With DFT-HSE06, we obtain for normal spinel magnesium aluminium oxide a calculated band gap of 7.18 eV. With revPBE+D3, we obtain for spinel CoCr2O4 [Fd-3m] (remark: D3 may have made this false) a calculated band gap of 0.62 eV. As measured, it has a band gap of 2.5 eV (single crystal, 10 K, optical conductivity onset from reflectivity). With HSEsol, we obtain for rhombohedral dibismuth tritelluride [R$\bar{3}$m] a calculated band gap of 0.74 eV. Experimentally, it has a band gap of 0.13 eV (trigonal). With DFT-HSE06, we obtain for orthorhombic strontium zirconium trioxide [Pnma] a calculated band gap of 5.33 eV. With HSEsol, we obtain for orthorhombic Ba$_{4}$Ru$_{3}$O$_{10}$ [Cmce] a calculated band gap of 1.58 eV. Calculations on reedmergnerite (NaSi$_{3}$BO$_{8}$) with AM05 yield a calculated band gap of 5.23 eV. With r²SCANh, we obtain for cubic double perovskite barium magnesium tungstate a calculated band gap of 4.18 eV. With PBEsol with its own U and V, we obtain for Pb2VO2(SeO3)2Cl [P21] (on the r2SCAN structure) a calculated band gap of 2.63 eV. As measured, Pb2VO2(SeO3)2Cl (monoclinic) has a band gap of 2.41 eV. With DFT-r2SCAN, we obtain for RbFeMo2O8 [P-3m1] a calculated band gap of 2.13 eV. With r²SCAN0, we obtain for Cs2AgBiCl6 double perovskite [Fm-3m] (on the r2SCAN+rVV10 structure) a calculated band gap of 3.71 eV. As measured, Cs2AgBiCl6 (Fm-3m) has an optical gap of 2.61 eV (UV-vis absorption). With r²SCANh, we obtain for rhombohedral Zn$_{2}$In$_{2}$S$_{5}$ [R3m] a calculated band gap of 0.81 eV. Measurements on it find a band gap of 2.7 eV (IIIa, 300 K, direct, E perpendicular to c, absorption). Calculations on chalcostibite copper antimony disulphide (structure relaxed with r2SCAN+rVV10) with CAM-B3LYP yield a calculated band gap of 4.20 eV. Experiment gives it a band gap of 1.5 eV. With r²SCAN0, we obtain for tetragonal BiOI [P4/nmm] a calculated band gap of 3.23 eV. Measurements on it find a band gap of 1.76 eV (indirect). With LAK, we obtain for marcasite-type osmium diantimonide a calculated band gap of 0.60 eV. Experimentally, it has a band gap of 0.2 eV. With r²SCAN+rVV10, corrected for spin-orbit coupling, we obtain for ErPdBi [F-43m] (remark: 4f levels left out) a calculated band gap of 0.00 eV. With r²SCANh, we obtain for monoclinic AuTeI [P2$_{1}$/c] (structure relaxed with r2SCAN+rVV10) a calculated band gap of 1.47 eV. Experimentally, it has an optical gap of 0.9 eV (approximate value, spectral reflectance). Calculations on Ag3PO4 [P-43n] with B3LYP yield a calculated band gap of 2.10 eV. Calculations on Be$_{3}$Al$_{2}$Si$_{6}$O$_{18}$ beryl with HSE06+D3 yield a calculated band gap of 7.29 eV. In experiments on it, the band gap is 8.9 eV (single crystal, 300 K, estimate from VUV reflection and luminescence excitation spectra). Calculations on monoclinic Pb$_{7}$Bi$_{4}$Se$_{13}$ [C2/m] (structure relaxed with r2SCAN+rVV10) with DFT-HSE06 yield a calculated band gap of 0.95 eV. In experiments on it, the band gap is 0.29 eV (monoclinic). With DFT-HSE06, we obtain for monoclinic cadmium tetraphosphide [P2$_{1}$/c] (with r2SCAN cell and atomic positions) a calculated band gap of 1.04 eV. Measurements on it find a band gap of 1.15 eV (monoclinic, polycrystal, thermal gap from electrical measurements, resistivity and Hall constant). With r²SCANh, we obtain for tetragonal Zn$_{3}$P$_{2}$S$_{8}$ [P$\bar{4}$n2] a calculated band gap of 3.42 eV. In the lab, it shows a band gap of 3.12 eV (optical). With HSE06, corrected for spin-orbit coupling, we obtain for matlockite-type lead bromide fluoride a calculated band gap of 3.27 eV. With revTPSS, we obtain for trippkeite (copper(II) metaarsenite) a calculated band gap of 1.07 eV. Calculations on rhombohedral aluminum trihydride [R$\bar{3}$c] with DFT-HSE06 yield a calculated band gap of 3.50 eV. When it is measured, the optical gap is 3.72 eV (powder, UV-vis diffuse reflectance absorption edge). With CAM-B3LYP, we obtain for KAg2SbS4 [I-42m] (on the r2SCAN+rVV10 structure) a calculated band gap of 3.95 eV. With r²SCAN+D3, we obtain for monoclinic Li$_{2}$SO$_{4}$·H$_{2}$O [P2$_{1}$] a calculated band gap of 6.61 eV. With HSEsol, we obtain for orthorhombic Y-124 [Cmmm] a calculated band gap of 0.91 eV. With G₀W₀@r²SCAN, we obtain for hexagonal lanthanum oxysulphide (with r2SCAN cell and atomic positions) a calculated band gap of 4.79 eV. With DFT-PBE, we obtain for hexagonal lead chloride phosphate [P6$_{3}$/m] a calculated band gap of 3.39 eV. With G₀W₀@r²SCAN, we obtain for diamond cubic elemental silicon [Fd$\bar{3}$m] (with r2SCAN cell and atomic positions) a calculated band gap of 1.33 eV. Experiment gives it a band gap of 1.11 eV (cubic). Calculations on BiCu3S3 [P212121] (on the r2SCAN structure) with LC-ωPBE yield a calculated band gap of 6.21 eV. As measured, it has a band gap of 1.2 eV (wittichenite). Calculations on monoclinic Tl$_{2}$Hg$_{3}$Te$_{4}$ [C2/c] with HSEsol yield a calculated band gap of 1.15 eV. Experiment gives Tl2Hg3Te4 (C2/c) an optical gap of 0.9 eV (at an unstated temperature).